Simulation summary

SevenNet-0 (machine-learned potential) gives Sr2ZrRuO6 (space group C2/m) a lowest optical phonon at the zone centre (negative if imaginary) of 55.47 cm⁻¹.
HSEsol gives AgCl2Cu (space group P3m1, #156) (under 4 GPa) a computed band gap of 1.94 eV.
DFT (LDA) predicts that β′-AgZn (remark: doubtful) has a mean Fermi velocity of 14.27 10⁵ m/s.
PET-MAD-S 1.6 (machine-learned potential) predicts that Co3NiSi8 (space group Cmmm, #65) (+1.5% strain applied along the [100] axis) has a volume of 12.6 Å³ per atom.
DFT-PBEsol gives Co3Fe4Mn (space group Pm, #6) (-1.5% strain along [001], no Poisson relaxation) a magnetic moment of 2.13 μB per atom.
DFT (LDA) predicts that CPbSiSn (space group R3m, #160) (under 3 GPa) has a volume of 19.3 Å³ per atom.
DFT-PBE predicts that a free-standing 2D crystal of Mo3Se4Te4Ti (remark: doubtful) has a work function of 5.29 eV.
PET-OMat-S (machine-learned potential) predicts that Hf2NbCN2 (space group I4mm) has an elastic constant C44 of 118.9 GPa, a Poisson's ratio (Hill average) of 0.258, a longitudinal speed of sound in a polycrystal of 6.275 km/s, a transverse speed of sound in a polycrystal of 3.585 km/s and an elastic Debye temperature of 521.9 K.
DFT-r2SCAN predicts that titanium orthosilicate (space group P2, #3) ([100]–[001] shear strain: +4.5%) (remark: doubtful) has a hole mass (harmonic mean over directions) of 2.579 m_e.
PBEsol+D3 gives a sheet of As2S3 (-2% uniaxial strain in its plane, at right angles to a shortest lattice vector) an electron affinity of 3.66 eV.
DFT (LDA) predicts that O4PbTi (space group Cmmm, #65) ((001)-plane biaxial strain: -1.2%) has an electron effective mass of 0.30 electron masses.
rev-vdW-DF2 predicts that CrAlO2Cl2 (space group Pmm2) (+3% uniaxial strain along [010], other dimensions held) (remark: doubtful) has a hole mass (harmonic mean over directions) of 1.158 m_e.
DFT-PBE predicts that Li2O7P2Pd (space group Imma, #74) has a longest distance from Li to its first shell of neighbours of 2.047 Å.
DFT-PBE predicts that C2SiTi (space group P63mc, #186) ((11-20)-plane biaxial strain: -1.6%) has a strain normal to the (11-20) plane of 1.095 %.
DFT-r2SCAN predicts that a free-standing 2D crystal of S3SeZr2 has a computed smallest direct gap of 1.280 eV.
DFT (LDA) gives Cs2SnBr4Cl2 (space group I4/mmm) a computed band gap of 1.11 eV.
GW (G0W0@PBE) predicts that orthorhombic perovskite rubidium niobate has a computed smallest direct gap of 4.364 eV.
spline MEAM (force field) gives tetragonal tantalum (space group P42/mnm, #136) (-1% strain applied along the [001] axis) a volume of 18.5 Å³ per atom. Experimentally, unstrained Ta (P-421m) has a volume of 18.44 Å³/atom (295 K, diffraction).
GW (G0W0@PBE) predicts that tetragonal hafnium oxide (under 7.5 GPa) has a computed band gap of 6.31 eV. In the lab, HfO2 (phase not stated) shows a band gap of 5.6 eV (approximate, gate dielectric).
PET-MAD-S 1.6 (machine-learned potential) gives CsF2Na (space group P4/mmm, #123) a volume of 22.1 Å³ per atom.
MACE-MPA-0 (machine-learned potential) gives InScN2 (space group P3m1) an elastic constant C44 of 42.96 GPa.
DFT-PBE gives AgCuO6Ta2 (space group R32, #155) an electron effective mass of 0.60 electron masses.
PBE+U gives GeMn2O7Sr2 (space group P-421m, #113) a volume of 15.5 Å³ per atom.
DFT-PBEsol predicts that Al2BaHfO6 (space group P4/mmm, #123) has a lattice constant a of 3.727 Å, a lattice constant c of 7.428 Å, a density of 7.497 g/cm³ and a mean distance to the nearest neighbour of 1.989 Å.
DFT-PBE gives Mn2PdCdSb2 (space group Pm) (remark: doubtful: it includes the strain energy of another functional's geometry) a formation energy of 0.03 eV per atom.
PBE+D3(BJ) predicts that alpha-sodium disulfide has a formation energy of -0.97 eV per atom. When it is measured, the formation enthalpy is -94.9 kcal/mol for Na2S2 (298 K).
GFN1-xTB (tight binding) gives body-centered cubic silver a volume of 19.0 Å³ per atom. As measured, Ag (Fm-3m) has a volume of 17.06 Å³/atom (diffraction).
DFT-PBEsol gives C2KLaO6 (space group Cm, #8) ((001)-plane biaxial strain: +1.5%) an energy relative to the unstrained cell of 1.244 meV/atom and a mean in-plane stress, positive in tension of 1.224 GPa.
PET-OMAD-S (machine-learned potential) gives Ag2GaInTe4 (space group Fmm2, #42) (+1.2% strain applied along the [010] axis) an energy relative to the unstrained cell of 0.683 meV/atom and a uniaxial stress, positive in tension of 0.570 GPa.
SevenNet-l3i5 (machine-learned potential) predicts that BaNbO6PbZr (space group Pmm2, #25) has a formation energy of -2.56 eV per atom.
DFT-PBEsol gives Ge2InNbO6 (space group P4/mmm, #123) a formation energy of -1.44 eV per atom.
PBE+D3(BJ) predicts that gadolinium aluminate (space group P3m1, #156) has a volume of 12.3 Å³ per atom. Experimentally, GdAlO3 (Pnma) has a volume of 10.38 Å³/atom (295 K, diffraction).